Q: What does PBEsol give for cubic TlPbI$_3$ in Pm$\bar{3}$m (remark: doubtful)?
A: The mean electronic relative permittivity is 7.778 and the long-wavelength refractive index (mean over directions) is 2.789.

Q: What does PBE give for TiSiC2 in P3m1 (+1% biaxial strain in the (0001) plane) (remark: doubtful)?
A: The mean electronic relative permittivity is 13.62.

Q: What does r2SCAN give for trigonal YGaN$_2$ in P3m1 ((0001) plane strained biaxially by +2.4%) (remark: doubtful)?
A: The mean electronic relative permittivity is 6.829.

Q: What does PBEsol give for rutile TiO$_2$?
A: The mean electronic relative permittivity is 7.960.
In the lab, it shows an electronic permittivity of 7.3 (rutile, square of refractive index).

Task: estimate the PBE result for hexagonal CdTe (remark: doubtful).
Answer: mean electronic relative permittivity 8.966 and long-wavelength refractive index (mean over directions) 2.994
Experiment gives CdTe (F-43m) a refractive index of 2.75 (at 1400 nm). Experiment gives CdTe (cubic, F-43m) an electronic permittivity of 7.2.

Q: What does PBE+D3(BJ) give for trigonal Hf$_4$S$_7$Se in P3m1 (-2.25% (0001) biaxial strain, out-of-plane dimension fixed) (remark: doubtful)?
A: The mean electronic relative permittivity is 10.69 and the long-wavelength refractive index (mean over directions) is 3.269.

Q: What does LDA give for rhombohedral ScInN$_2$ in R$\bar{3}$m?
A: The mean electronic relative permittivity is 9.418.

Q: What does LDA give for rock-salt SrS?
A: The mean electronic relative permittivity is 4.901, the long-wavelength refractive index (mean over directions) is 2.214 and the birefringence (extraordinary less ordinary index) is 0.000.
Measurements on SrS (Fm-3m) find an electronic permittivity of 4.4 (rock-salt) and a refractive index of 2.107 (B1, at 589 nm).

Task: estimate the PBE result for tetragonal CaPbTe$_2$ in P4/mmm ((001) plane strained biaxially by +0.8%) (remark: doubtful).
Answer: mean electronic relative permittivity 15.26

Q: What does PBE give for wurtzite AlSb in P6$_3$mc (+2.4% (11$\bar{2}$0) biaxial strain, out-of-plane dimension fixed) (remark: doubtful)?
A: The mean electronic relative permittivity is 12.48 and the long-wavelength refractive index (mean over directions) is 3.532.
In experiments on unstrained AlSb (zincblende, F-43m), the electronic permittivity is 10.24 (from refractive index) and the refractive index is 3.4 (at 785 nm).

Q: What does PBE+D3 give for β-Si$_3$N$_4$?
A: The mean electronic relative permittivity is 4.244.
As measured, it has an electronic permittivity of 4.

Q: What does PBE give for HfSiC2 in P3m1 (remark: doubtful)?
A: The mean electronic relative permittivity is 13.22 and the long-wavelength refractive index (mean over directions) is 3.636.